Simulation summary

Crystal & Space group & Case & experimental value & Theory & Remark & Result \\
\hline
beta-GaN & - & - & GaN (P63mc): volume 11.52 Å³/atom (diffraction) & DFT-PBE & - & cell volume per atom 11.8 Å³/atom \\
CsCl-type ScAg & - & - & - & optB88-vdW & - & DOS within ~0.2 eV of E$_{F}$ 0.879 states/eV per atom; average Fermi velocity 4.089 10⁵ m/s; modulus of rigidity (Hill average) 31.37 GPa; Young's modulus E in the Hill approximation 83.61 GPa; stiffness matrix element C11 108.9 GPa; stiffness matrix element C12 70.44 GPa \\
ScFeBC & P4mm & - & - & DFT-PBEsol & - & ρ 4.848 g/cm3; average nearest-neighbor distance ⟨d$_{NN}$⟩ 1.835 angstrom; length of lattice vector a 3.352 angstrom; unit-cell edge length c 7.538 angstrom; average nearest-neighbor distance at the 4-coordinate Fe site 2.062 angstrom \\
Na$_{3}$NbS$_{4}$ & I$\bar{4}$3m & - & - & revTPSS & - & hole eff. mass (directional harmonic avg.) 0.843 m0 \\
BaFe$_{2}$O$_{4}$ & P6$_{3}$22 & - & - & DFT-PBEsol & - & enthalpy of formation -1.88 eV atom⁻¹ \\
Ti2S3Se & P3m1 & - & - & DFT (LDA) & doubtful & DOS within ~0.2 eV of E$_{F}$ 0.219 states/eV per atom \\
MoB$_{2}$ & P6$_{3}$/mmc & +2.25% uniaxial strain along [1-100] & unstrained MoB2 (P6/mmm): volume 8.14 Å³/atom (diffraction) & PET-MAD-S 1.6 (machine-learned potential) & - & cell volume per atom 9.3 Å³/atom \\
ScBi$_{2}$FeO$_{6}$ & R3 & - & - & revPBE & - & hole eff. mass (directional harmonic avg.) 3.190 m0; largest single-site spin moment (m$_{max}$) 3.911 Bohr magnetons \\
ordered InSe$_{0.5}$S$_{0.5}$ & P$\bar{6}$m2 & -0.75% biaxial strain in the (0001) plane & - & PBE+D3(BJ) & - & strain perpendicular to the (0001) plane 0.516 % \\
half-Heusler LiZnAs & - & - & - & DFT (LDA) & - & wavenumber of the lowest-lying optical phonon at the Brillouin zone centre (negative if imaginary) 189.8 cm-1 \\
ordered MgSn$_{0.5}$Ge$_{0.5}$O$_{3}$ & Cm & -0.8% biaxial strain in the (100) plane & - & rigid-ion Morse (force field) & - & strain-induced change in total energy 0.957 meV per atom; mean in-plane normal stress in the tension-positive convention -1.652 GPa \\
RbVMnO6 & Imma & +0.75% biaxial strain in the (100) plane & - & DFT (LDA) & - & net magnetic moment μ 0.11 Bohr magnetons per atom \\
SiZrO$_{4}$ & P$\bar{4}$m2 & at 3 GPa & SiZrO4 (I41/amd) at ambient pressure: volume 10.94 Å³/atom (diffraction) & SevenNet-l3i5 (machine-learned potential) & - & cell volume per atom 10.3 Å³/atom \\
Co4HfZrSi4 & Cmmm & +1.8% shear strain between [010] and [100] & - & revTPSS & - & DOS within ~0.2 eV of E$_{F}$ 0.469 states/eV per atom \\
zinc blende Si$_{0.5}$Ge$_{0.5}$ & - & - & - & PBE+SOC & - & calculated minimum vertical band gap 1.305 eV \\
HfNbTi$_{2}$O$_{8}$ & Cmm2 & at 10 GPa & - & DFT (LDA) & - & largest single-site spin moment (m$_{max}$) 0.000 Bohr magnetons \\